First-principles data

HfSiS in P4/nmm | DFT-HSE06 | calculated band gap in the presence of spin-orbit coupling 0.00 eV; vs expt.: band gap 0 eV (PbFCl-type tetragonal, metallic, no gap)
Sc4Cu2AuAl in R-3m | DFT-r2SCAN | calculated band gap in the presence of spin-orbit coupling 0.00 eV
Cm(OH)2Br in P21/m | DFT-r2SCAN | calculated band gap in the presence of spin-orbit coupling 3.75 eV
ZrTiCSb in P-6m2 | DFT-r2SCAN | calculated band gap in the presence of spin-orbit coupling 0.00 eV
Sc2TaRh5B2 in P4/mbm | DFT-r2SCAN | calculated band gap in the presence of spin-orbit coupling 0.00 eV
SrPtAuAl5 in Imm2 | DFT-r2SCAN | calculated band gap in the presence of spin-orbit coupling 0.00 eV
LaMg2Zn2Sn2 in R-3m | DFT-r2SCAN | calculated band gap in the presence of spin-orbit coupling 0.00 eV
Mg3RhAu2Ga3 in P-62m | DFT-r2SCAN | calculated band gap in the presence of spin-orbit coupling 0.00 eV